{"compound": "MgGa₂SiAs₄", "space_group": "I-42m", "system": "(100) face, film thickness 5.8 Å", "method": "DFT-r2SCAN", "work function φ [eV]": 4.6}
{"compound": "ScZrN₂", "space_group": "P4/mmm", "system": "(110) face, film thickness 4.5 Å", "method": "DFT (LDA)", "calculated band-gap energy [eV]": 0.0}
{"compound": "Sc₂Ni₃Si", "space_group": "P6₃/mmc", "system": "Vac_Ni⁰ defect, periodic cell with 36 atoms", "method": "SOGGA11", "DOS within ~0.4 eV of E_F [states/eV per atom]": 0.649}
{"compound": "rock-salt thorium mononitride", "space_group": "Fm-3m", "method": "PET-OMat-S (machine-learned potential)", "V/N [Å^3/atom]": 17, "experiment": "volume 17.07 Å³/atom (diffraction)"}
{"compound": "fergusonite lutetium niobate", "space_group": "C2/c", "system": "Gd_Lu defect, 1 in every 4 substituted", "method": "DD-RSH-CAM", "calculated largest E_g near the Fermi energy [eV]": 6.301, "calculated E_LUMO − E_HOMO [eV]": 6.301, "M_tot per cell [μB]": 7, "largest local spin magnetic moment μ_spin [μB]": 6.919}
{"compound": "CaIrGa₄", "space_group": "Pmma", "system": "(001) face, film thickness 20.7 Å", "method": "HISS", "DOS within ~0.2 eV of E_F [states/eV per atom]": 0.299}
{"compound": "Sr₃RhN₃", "space_group": "P6₃/m", "system": "(0001) face, film thickness 7.9 Å", "method": "DFT-r2SCAN", "work function φ [eV]": 2.9}
{"compound": "ordered InAs₀.₅Sb₀.₅", "space_group": "C2/m", "system": "(100) face, film thickness 13.5 Å", "method": "DFT-PBEsol", "DOS within ~0.2 eV of E_F [states/eV per atom]": 0.533}